{"formula": "AgHgAsS3", "sg": "Cc", "case": "+1.6% biaxial strain in the (010) plane, other dimensions held", "xc": "HSE06@PBE", "calculated bandgap [eV]": 2.1, "observed": "unstrained AgHgAsS3 (Cc): optical gap = 1.9 eV (at an unstated temperature)"}
{"formula": "cubic perovskite PbGeO3", "case": "uniaxial strain ∥ [001]: +2%", "xc": "HSE06", "calculated bandgap [eV]": 0.8, "observed": "PbGeO3 (phase not stated): optical gap = 3.94 eV (powder, nanostructure, flower-like microstructures of nanorods 100-300 nm wide, optical absorption edge)"}
{"formula": "SnPtSe4", "case": "isolated sheet, uniaxial strain of +2.4% in the sheet plane, transverse to the shortest primitive vector, no Poisson relaxation", "xc": "LDA", "calculated bandgap [eV]": 0.7}
{"formula": "CsLuC2O6", "sg": "C2/c, No. 15", "case": "ε = +2% along [100], all other strain components zero", "xc": "r2SCAN+D4", "calculated bandgap [eV]": 5.0}
{"formula": "AgNbO3", "sg": "Pm-3m", "case": "on the lattice of NaNbO3", "xc": "HSE06@PBE", "calculated bandgap [eV]": 3.3, "observed": "unstrained AgNbO3 (phase not stated): band gap = 2.86 eV"}
{"formula": "In4Ga3AlN8", "sg": "Pm, No. 6", "case": "sheared by +1.5% between the [001] and [010] axes", "xc": "PBE0@PBE", "calculated bandgap [eV]": 2.0}
{"formula": "GaAlAs2", "sg": "Pmc2_1, No. 26", "xc": "HSE06@PBE", "calculated bandgap [eV]": 1.8}
{"formula": "ScTaPd2Ge2", "sg": "R3m, No. 160", "xc": "GW (G0W0@PBEsol)", "calculated bandgap [eV]": 0.8}
{"formula": "Ga2O3", "sg": "P3_121, No. 152", "xc": "LDA", "calculated bandgap [eV]": 1.3, "observed": "Ga2O3 (C2/m): band gap = 4.9 eV (direct)"}
{"formula": "Ge2HfN4", "sg": "Pm, No. 6", "xc": "HSE06@PBE", "calculated bandgap [eV]": 2.8}
{"formula": "Ge6SeTe5", "sg": "Cm", "xc": "PBEsol", "calculated bandgap [eV]": 0.4}
{"formula": "AlB7N8", "sg": "Cmm2, No. 35", "xc": "PBE0@PBE", "calculated bandgap [eV]": 6.1}